Calculations on AgMg2GaSe4 (silver magnesium gallium selenide) (Pmn21) ((010) plane strained biaxially by +3.6%) with optB86b-vdW yield an electron effective mass m* of 0.14 m_0.

Calculations on ZrO2 (Pca21) (+1% biaxial strain in the (001) plane) with HSE06@PBE yield a computed smallest direct gap of 6.082 eV. Experimentally, unstrained ZrO2 (monoclinic, P21/c) has a smallest direct gap of 5.3 eV (electron energy loss spectroscopy).

With SevenNet-l3i5+D3(BJ) (machine-learned potential), we obtain for LaScF6 (P-3m1) a bulk modulus of 89 GPa.

With vdW-DF-cx, we obtain for Ca3AsSb (Pmm2) ((001) plane strained biaxially by +1%) a computed smallest direct gap of 0.823 eV.